DFT results

## MgHg2Zn3Te6 (P3m1)
PET-OMAD-S+D3(BJ) (machine-learned potential) results
elastic modulus C44: 11.04 GPa
Poisson's ratio (Hill): 0.366
longitudinal sound speed in the polycrystalline material: 3.203 km/s
v_t (polycrystal): 1.470 km/s
elastic Debye temperature θ_D: 159.0 K

## Ga3CuP2Se2 (P-4m2), cell parameters taken from CuAl3P2Se2
HSEsol results
calculated VBM–CBM gap: 1.51 eV

## Ba2ZrSnO6 (Fm-3m)
evGW0@r2SCAN results
calculated VBM–CBM gap: 6.52 eV
measured: BaZr0.5Sn0.5O3 (alloy, Pm-3m): band gap 4.2 eV (UV-vis diffuse reflectance at room temperature)

## Y4Ca2SO7 (R3m)
r2SCAN+D3(BJ)-ATM results
ΔE_f: -3.48 eV atom⁻¹

## VW3Si2C6 (P3m1)
DFT-r2SCAN results
lowest zone-center optical phonon frequency (negative if imaginary): 40.33 cm⁻¹

## α-Sn (Fd-3m)
DFT-r2SCAN results
cell volume per atom: 35.4 Å³/atom
measured: volume 34.19 Å³/atom (diffraction)

## Be5CaAs4 (P-3m1)
DFT-r2SCAN results
calculated density: 4.071 g/cc
average nearest-neighbour interatomic distance: 2.379 Å
lattice constant a: 3.760 Å
c-axis length: 12.82 Å
first-shell ⟨d⟩ at the Be site: 2.379 Å

## Al4Ni5Sc (P4/mmm)
r2SCAN+rVV10 results
ΔE_f: -0.62 eV atom⁻¹

## InNaCs2Br3Cl3 (Fmm2)
MACE-MPA-0 (machine-learned potential) results
Hill shear modulus: 9.24 GPa
VRH Young's modulus: 23.19 GPa
max. Γ phonon freq. (computed cell): 233.3 cm⁻¹
Poisson's ratio (Hill): 0.255
longitudinal sound speed in the polycrystalline material: 2.766 km/s
v_t (polycrystal): 1.586 km/s

## LiO2Cl (C2/c)
DFT-r2SCAN results
hole effective mass (harmonic mean over directions): 2.866 m_e
Hill shear modulus: 16.02 GPa
VRH Young's modulus: 41.67 GPa
Poisson's ratio (Hill): 0.301
longitudinal sound speed in the polycrystalline material: 4.694 km/s

## AuCoBa2N (P4/mmm), P = 3 GPa
DFT-r2SCAN results
N(E) within ~0.2 eV of E_F: 0.424 states/eV per atom

## thallium chloroplatinate (Fm-3m)
DFT-PBEsol results
cell volume per atom: 25.3 Å³/atom
measured: volume 25.79 Å³/atom (diffraction)

## Ti2SiGeO8 (I-4m2)
DFT-HSE06 results
lowest zone-center optical phonon frequency (negative if imaginary): 114.8 cm⁻¹

## yttrium orthovanadate (Cmcm)
PET-OMat-S (machine-learned potential) results
cell volume per atom: 15.6 Å³/atom
measured: YVO4 (I41/amd): volume 13.28 Å³/atom (diffraction)

## HfSn2O4 (P42/mbc)
RS-DDH results
calculated minimum direct band gap: 3.102 eV

## Ti2SbP (P63/mmc)
DFT-HSE06 results
calculated VBM–CBM gap: 0.00 eV

## MoZnN2 (P63mc), under biaxial strain of +3% in the (10-10) plane, other dimensions fixed
PET-MAD-S 1.6 (machine-learned potential) results
energy relative to the unstrained structure: 35.38 meV atom⁻¹
average in-plane stress (tensile positive): 17.05 GPa

## Al6CuAg (P4/mmm)
WC results
N(E) within ~0.2 eV of E_F: 0.345 states/eV per atom

## Mn4ZrMg (F-43m)
DFT-r2SCAN results
N(E) within ~0.2 eV of E_F: 1.104 states/eV per atom

## RhTa5 (P4/mmm), -2% isotropic strain within the (001) plane
DFT-HSE06 results
remark: doubtful
energy relative to the unstrained structure: 12.93 meV atom⁻¹

## Zn2Hg2STe3 (Pm)
DFT-r2SCAN results
lattice constant a: 7.516 Å
lattice parameter b: 4.348 Å
c-axis length: 7.635 Å
calculated density: 6.665 g/cc
average nearest-neighbour interatomic distance: 2.588 Å
β (conventional cell): 109.0 °

## Bi2Sb2SeSTe4 (P2/m)
DFT (LDA) results
bulk modulus B: 40 GPa

## AuLa2LiO2Te2 (P-4m2)
DFT (LDA) results
calculated minimum direct band gap: 1.279 eV

## MgZn4HgO6 (C2)
DFT-HSE06 results
average distance d_avg from Mg to the 6 nearest atoms: 2.140 Å
average distance d_avg from Zn to the 6 nearest atoms: 2.170 Å

## CaAl2C2 (P-3m1)
DFT (LDA) results
elastic Debye temperature θ_D: 867.8 K

## PbLaSbO6 (P312), P = 10 GPa
DFT-r2SCAN results
cell volume per atom: 13.9 Å³/atom

## sulphur (C2221), +0.75% isotropic strain within the (001) plane
rMGGAC results
calculated VBM–CBM gap: 2.47 eV
measured: unstrained S (native sulfur, Fddd): band gap 2.6 eV (approximate)

## Sn2S2SeTe (P3m1), -0.5% uniaxial strain along [1-100]
rVV10 results
remark: without LO-TO splitting
top zone-centre optical mode: 284 cm⁻¹

## HgN2 (C2/m)
sX-LDA results
calculated VBM–CBM gap: 1.10 eV

## KBSiS4 (I-4)
HSE06+BSE results
E_B of the lowest-lying direct exciton: 0.530 eV
energy of the first bright exciton: 4.201 eV
589 nm refractive index with excitonic contributions included: 2.439

## CsInZrF6 (C2)
DFT-PBEsol results
ΔE_f: -3.10 eV atom⁻¹

## Nb3Ta3S4 (Amm2)
rev-vdW-DF2 results
enthalpy of mixing ΔH_mix from the I4/mmm end members Nb3S2 and Ta3S2: 6.423 meV atom⁻¹